{"compound": "C24H28N2O4", "space_group": "C2/c", "system": "at 2 GPa", "method": "SCAN0", "theoretical smallest direct gap [eV]": 2.990}
{"compound": "Be2Pb2SSe3", "space_group": "P3m1", "method": "optB86b-vdW", "theoretical smallest direct gap [eV]": 0.811}
{"compound": "Se", "space_group": "C2221", "system": "+1% uniaxial strain along [100], other dimensions held", "observed": "unstrained Se (P3221): smallest direct gap = 1.95 eV (at an unstated temperature)", "method": "TASK", "theoretical smallest direct gap [eV]": 1.852}
{"compound": "HgZn3S2Se2", "space_group": "R3m", "system": "-1% biaxial strain in the (0001) plane", "method": "HSE", "theoretical smallest direct gap [eV]": 1.107, "energy relative to the unstrained cell [meV/atom]": 1.893, "mean in-plane stress, positive in tension [GPa]": -1.205}
{"compound": "Pb2CdSnS4", "space_group": "R-3m", "system": "on the lattice of Pb2CdSnSe4", "method": "r2SCAN+SOC", "theoretical smallest direct gap [eV]": 0.631}
{"compound": "La₃Y₂LuO₉", "space_group": "P3m1", "system": "(101̄0) plane strained biaxially by -2.25%", "method": "HSE", "theoretical smallest direct gap [eV]": 4.926}
{"compound": "stannous telluride", "space_group": "Pnma", "system": "(100) in-plane biaxial strain of +2.4%, no out-of-plane cell relaxation", "observed": "unstrained SnTe (Fm-3m): band gap = 0.3 eV (0 K)", "method": "rev-vdW-DF2", "theoretical smallest direct gap [eV]": 0.503}
{"compound": "As5P", "system": "sheet", "method": "HSE", "theoretical smallest direct gap [eV]": 0.787}
{"compound": "HfTi₃O₈", "space_group": "P422", "system": "cell parameters taken from HfZr₃O₈", "method": "HSE", "theoretical smallest direct gap [eV]": 3.311, "median energy of the optical transitions [eV]": 7.408}
{"compound": "CsRbMgPb", "space_group": "Ama2", "method": "HSE12s", "theoretical smallest direct gap [eV]": 0.333}
{"compound": "C₂H₂N₂Se", "space_group": "Pnma", "method": "B3PW91", "theoretical smallest direct gap [eV]": 3.046}
{"compound": "Ca₃ZnTaNbO₉", "space_group": "P3m1", "method": "GW (G0W0@r2SCAN)", "theoretical smallest direct gap [eV]": 5.309}
{"compound": "C₃I₃N₃", "space_group": "R3̄c", "system": "at p = 3 GPa", "method": "HSE06+D3", "theoretical smallest direct gap [eV]": 3.307}
{"compound": "La₂BiAlO₆", "space_group": "I4/m", "method": "r²SCAN", "theoretical smallest direct gap [eV]": 2.927}
{"compound": "MgLa₂SiO₆", "space_group": "R3̄", "system": "(0001) plane strained biaxially by -2.4%", "method": "PBEsol0", "theoretical smallest direct gap [eV]": 6.090}
{"compound": "KCN₅O₂", "space_group": "Cc", "system": "(001) plane strained biaxially by -1.5%", "method": "HSE", "theoretical smallest direct gap [eV]": 4.371, "energy relative to the unstrained cell [meV/atom]": 0.772, "mean in-plane stress, positive in tension [GPa]": -0.288}
{"compound": "InGa₇Se₅S₃", "space_group": "P3m1", "system": "at p = 3 GPa", "method": "rev-vdW-DF2", "theoretical smallest direct gap [eV]": 0.788}
{"compound": "LiNGeO", "space_group": "R3̄", "method": "GW (G0W0@PBEsol)", "theoretical smallest direct gap [eV]": 2.906}
{"compound": "Pb4CdTe5", "space_group": "C2/m", "system": "at 4.5 GPa", "method": "GGA-PBEsol", "remark": "doubtful: the gap is so narrow that the bands may be crossed or inverted", "theoretical smallest direct gap [eV]": 0.869}
{"compound": "oxygen", "space_group": "Cmcm", "method": "r2SCAN+rVV10", "theoretical smallest direct gap [eV]": 1.185}
{"compound": "Ruddlesden–Popper Sr₃Ti₂O₇", "space_group": "I4/mmm", "method": "rSCAN", "theoretical smallest direct gap [eV]": 2.663}
{"compound": "Sn₅SSe₃Te", "space_group": "I4mm", "method": "HSE", "theoretical smallest direct gap [eV]": 0.273}
{"compound": "Cd₄Hf₃SnO₁₂", "space_group": "P1̄", "system": "[001] axis strained uniaxially by -1.5%", "method": "DFT-LDA", "theoretical smallest direct gap [eV]": 2.091}
{"compound": "Bi2Sb2SeTe5", "space_group": "Cm", "system": "+1.5% shear strain between [100] and [010]", "method": "DFT-LDA", "theoretical smallest direct gap [eV]": 0.227}